Formula	Space group	System	Functional	Remark	Result	expt.
TaPtF6	C2/m, no. 12	-	r²SCAN+rVV10	doubtful: two programs disagree under rev-vdW-DF2	lattice constant a 8.089 Å	-
Ta5W3	P4/mmm	-2.4% uniaxial strain along [001]	r2SCAN	-	lattice constant a 3.278 Å; lattice constant c 12.72 Å; density 17.70 g/cm³; mean distance to the nearest neighbour 2.780 Å; shortest distance from Ta to its first shell of neighbours 2.769 Å; longest distance from Ta to its first shell of neighbours 3.278 Å	-
BiGaS	C2/m, no. 12	-0.5% biaxial strain parallel to (100)	HSE06+D3	-	lattice constant a 12.28 Å; lattice constant b 3.863 Å; lattice constant c 7.487 Å; density 6.222 g/cm³; mean distance to the nearest neighbour 2.471 Å; shortest distance from Bi to its first shell of neighbours 2.686 Å	-
NiAu2	C2/m	-	PBEsol	-	lattice constant a 9.361 Å; lattice constant b 2.828 Å; lattice constant c 7.297 Å; density 16.94 g/cm³; mean distance to the nearest neighbour 2.560 Å; β of the conventional cell 113.2 °	-
SiBi4Te7	P-3m1, no. 164	under 2 GPa pressure	r²SCAN+rVV10	-	lattice constant a 4.288 Å; lattice constant c 23.75 Å; density 7.715 g/cm³; mean distance to the nearest neighbour 3.021 Å; shortest distance from Si to its first shell of neighbours 2.916 Å; longest distance from Si to its first shell of neighbours 2.916 Å	-
Ni2NpGe2	P4/mmm, no. 123	uniaxial strain ∥ [001]: +0.5%	PBEsol	-	lattice constant a 3.962 Å; mean distance to the nearest neighbour 2.476 Å; longest distance from Ni to its first shell of neighbours 2.330 Å	-
GeSb2Se2Te2	R-3m, no. 166	under 0.5 GPa pressure	r2SCAN	-	lattice constant a 4.142 Å; lattice constant c 37.59 Å; density 6.505 g/cm³; mean distance to the nearest neighbour 2.889 Å; shortest distance from Se to its first shell of neighbours 2.879 Å; longest distance from Se to its first shell of neighbours 3.167 Å	-
Hg2Cd2MgTe5	Imm2, no. 44	-	r2SCAN	-	lattice constant a 4.639 Å; lattice constant b 4.640 Å; lattice constant c 32.60 Å; density 6.098 g/cm³; mean distance to the nearest neighbour 2.828 Å	-
Sn2In5	C2/m, no. 12	uniaxial strain ∥ [100]: +0.5%	r2SCAN	-	lattice constant a 10.98 Å; lattice constant b 4.779 Å; lattice constant c 7.179 Å; density 7.196 g/cm³; mean distance to the nearest neighbour 3.270 Å; shortest distance from Sn to its first shell of neighbours 3.225 Å	-
Fe7Co3	P3m1	-	r2SCAN	-	lattice constant a 2.497 Å; lattice constant c 21.53 Å; density 8.110 g/cm³; mean distance to the nearest neighbour 2.485 Å	-
Pb2CdS3	I4/mmm	-	HSE06	-	lattice constant a 4.168 Å; lattice constant c 17.28 Å; density 6.894 g/cm³; mean distance to the nearest neighbour 2.667 Å; shortest distance from S to its first shell of neighbours 2.586 Å; longest distance from S to its first shell of neighbours 3.304 Å	-
MAX-phase GaTi2C	-	uniaxial strain ∥ [0001]: -2.4%	r2SCAN	-	lattice constant a 3.085 Å; lattice constant c 13.04 Å; density 5.482 g/cm³; mean distance to the nearest neighbour 2.277 Å; shortest distance from Ga to its first shell of neighbours 2.776 Å; longest distance from Ga to its first shell of neighbours 3.085 Å	unstrained GaTi2C (MAX phase, P63/mmc): a = 3.07, c = 13.52 Å
In3Ni5	Cmmm, no. 65	+0.8% biaxial strain parallel to (010)	r2SCAN	-	lattice constant a 7.035 Å; lattice constant b 7.926 Å; lattice constant c 4.018 Å; density 9.457 g/cm³; mean distance to the nearest neighbour 2.600 Å; shortest distance from Ni to its first shell of neighbours 2.568 Å	-
Ti2S2SeTe	Pm, no. 6	-	r²SCAN+rVV10	-	lattice constant a 6.053 Å; lattice constant b 3.383 Å; lattice constant c 6.936 Å; density 4.513 g/cm³; mean distance to the nearest neighbour 2.486 Å; β of the conventional cell 108.3 °	-
C16H4F6P2S2	P-1	-	r²SCAN+D3(BJ)	doubtful: two programs disagree under rVV10	lattice constant a 3.808 Å	-
Ni3PtGe4	Pm, no. 6	-	r2SCAN	-	lattice constant a 5.407 Å; lattice constant b 3.517 Å; lattice constant c 5.936 Å; density 9.734 g/cm³; mean distance to the nearest neighbour 2.368 Å; β of the conventional cell 90.11 °	-
InZnF6	R-3, no. 148	uniaxial strain ∥ [0001]: +1.2%	r2SCAN	-	lattice constant a 5.068 Å; lattice constant c 14.17 Å; density 4.651 g/cm³; mean distance to the nearest neighbour 1.957 Å; shortest distance from In to its first shell of neighbours 2.076 Å; longest distance from In to its first shell of neighbours 2.076 Å	-
Pt3Pd9Hf2Sc2	I4/mmm, no. 139	-	r2SCAN	-	lattice constant a 5.620 Å; lattice constant c 15.99 Å; density 13.08 g/cm³; mean distance to the nearest neighbour 2.804 Å	-
SnNi2La2SiAs2	P4mm, no. 99	-1% biaxial strain parallel to (001)	r2SCAN	-	lattice constant a 4.166 Å; lattice constant c 9.880 Å; density 6.700 g/cm³; mean distance to the nearest neighbour 2.567 Å; shortest distance from Sn to its first shell of neighbours 2.507 Å; longest distance from Sn to its first shell of neighbours 2.647 Å	-
ordered W0.25Mo0.75N	C2/m, no. 12	uniaxial strain ∥ [001]: -1%	r2SCAN	-	lattice constant a 12.42 Å; lattice constant b 2.860 Å; lattice constant c 4.900 Å; density 10.95 g/cm³; mean distance to the nearest neighbour 2.160 Å; shortest distance from N to its first shell of neighbours 2.152 Å	-
PdFr2F5	P4/mmm, no. 123	-	r2SCAN	-	lattice constant a 6.543 Å; lattice constant c 4.327 Å; density 5.803 g/cm³; mean distance to the nearest neighbour 2.296 Å; shortest distance from Pd to its first shell of neighbours 1.967 Å; longest distance from Pd to its first shell of neighbours 2.163 Å	-
MgCdSeTe	P3m1	-	PBEsol	-	lattice constant a 4.423 Å; lattice constant c 7.205 Å; density 4.670 g/cm³; mean distance to the nearest neighbour 2.641 Å	-
Al4Pt2Cr	R-3m, no. 166	-	r2SCAN	-	lattice constant a 4.254 Å; lattice constant c 20.52 Å; density 8.525 g/cm³; mean distance to the nearest neighbour 2.547 Å	-
Ga4Co4Fe4NbTa3	P-43m, no. 215	+1.5% biaxial strain parallel to (111)	PBEsol	-	lattice constant a 5.898 Å; density 11.12 g/cm³; mean distance to the nearest neighbour 2.507 Å; shortest distance from Ga to its first shell of neighbours 2.502 Å; longest distance from Ga to its first shell of neighbours 2.573 Å; strain normal to the (111) plane -1.061 %	-
C13H6Cl2N3O2	P21/c, no. 14	-	HSE06+D3	-	lattice constant a 7.110 Å; lattice constant b 15.80 Å; lattice constant c 12.58 Å; density 1.609 g/cm³; mean distance to the nearest neighbour 1.207 Å; β of the conventional cell 116.3 °	a = 7.134 Å (single crystal, 293 K, single-crystal X-ray diffraction, on the paper's own axes)
PbS3	P21/m, no. 11	under 6 GPa pressure	r²SCAN+rVV10	-	lattice constant a 5.275 Å; lattice constant b 4.103 Å; lattice constant c 8.212 Å; density 5.915 g/cm³; mean distance to the nearest neighbour 2.286 Å; shortest distance from S to its first shell of neighbours 1.893 Å	-
C10H6Cl2N2O4	P-1, no. 2	-1% biaxial strain parallel to (001)	r²SCAN+D3(BJ)	-	lattice constant a 4.676 Å; lattice constant b 5.789 Å; lattice constant c 10.52 Å; density 1.766 g/cm³; mean distance to the nearest neighbour 1.213 Å; shortest distance from Cl to its first shell of neighbours 1.721 Å	C10H6Cl2N2O4 (P-1): a = 4.782, b = 5.826, c = 10.702 Å (single crystal, 150 K, single-crystal X-ray diffraction, on the paper's own axes)
CrTi4N4	I4/m, no. 87	+1.2% biaxial strain parallel to (001)	r2SCAN	-	lattice constant a 6.670 Å; lattice constant c 4.210 Å; density 5.309 g/cm³; mean distance to the nearest neighbour 2.023 Å; shortest distance from Ti to its first shell of neighbours 2.014 Å; longest distance from Ti to its first shell of neighbours 2.185 Å	-
C8H7SbO2	P21, no. 4	-	r²SCAN+D3(BJ)	-	lattice constant a 4.469 Å; lattice constant b 7.775 Å; lattice constant c 12.18 Å; density 2.016 g/cm³; mean distance to the nearest neighbour 1.209 Å; β of the conventional cell 91.09 °	-
Sc2C	P-3m1	at 8 GPa	r2SCAN	-	lattice constant a 3.247 Å; lattice constant c 5.464 Å; density 3.392 g/cm³; mean distance to the nearest neighbour 2.245 Å; shortest distance from C to its first shell of neighbours 2.245 Å; longest distance from C to its first shell of neighbours 2.245 Å	-
NaBaCoH6	F-43m	-	HSE06	-	lattice constant a 7.561 Å; density 3.462 g/cm³; mean distance to the nearest neighbour 1.803 Å; shortest distance from Co to its first shell of neighbours 1.548 Å; longest distance from Co to its first shell of neighbours 1.548 Å	-
InSe (indium(II) selenide)	-	2D slab	r2SCAN	-	lattice constant a 4.035 Å; mean distance to the nearest neighbour 2.651 Å; height between the outermost atoms 5.329 Å	-